Calculations on Cd3ZnTe2Se2 (space group Cmm2) with MACE-MPA-0+D3(BJ) (machine-learned potential) yield an average volume per atom of 30.1 Å³ per atom.
With PBEsol, we obtain for TiGeSi (space group Fdd2) an average volume per atom of 14.6 Å³ per atom.
With SevenNet-l3i5 (machine-learned potential), we obtain for Y4Hf3ZrO14 (space group R-3m) an average volume per atom of 13.3 Å³ per atom.
With RPBE, we obtain for HfNbN2 (space group P4/mmm) an average volume per atom of 11.5 Å³ per atom.
Calculations on Sr2HfSnO6 (space group I4/m) with MACE-MPA-0 (machine-learned potential) yield an average volume per atom of 13.8 Å³ per atom.
With PBEsol+U, we obtain for Mg2ZnHgSTe3 (space group Pmm2) an average volume per atom of 29.4 Å³ per atom.
With PET-OMat-S (machine-learned potential), we obtain for YAl3N4 (space group Pmmm) an average volume per atom of 10.2 Å³ per atom.
Calculations on MnFe2CoNi2 (space group P2/m) with PBE yield an average volume per atom of 11.7 Å³ per atom.
Calculations on In5GaSe6 (space group Cm) with PET-MAD-S 1.6+D3(BJ) (machine-learned potential) yield an average volume per atom of 28.5 Å³ per atom.
Calculations on HfSnSO3 (space group Cm) with r2SCAN yield an average volume per atom of 14.4 Å³ per atom.
In the lab, GaSe (P63/mmc) shows a volume of 24.13 Å³/atom (diffraction). With r2SCAN+D3(BJ), we obtain for 2H β-gallium selenide an average volume per atom of 24.5 Å³ per atom.
Calculations on MgCdSeS (space group Cm) with PET-OMAD-S (machine-learned potential) yield an average volume per atom of 25.3 Å³ per atom.